DFT-PBEsol gives tetragonal ScAlN₂ [P4/mmm] (+1.6% (100) biaxial strain) an energy relative to the unstrained structure of 8.280 meV/atom and a half-trace of the in-plane stress tensor (compression negative) of 8.162 GPa.
DFT-PBE gives trigonal titanium(IV) oxide [P3₁21] a cell volume per atom of 20 A^3/atom. When TiO2 (P42/mnm) is measured, the volume is 10.39 Å³/atom (diffraction).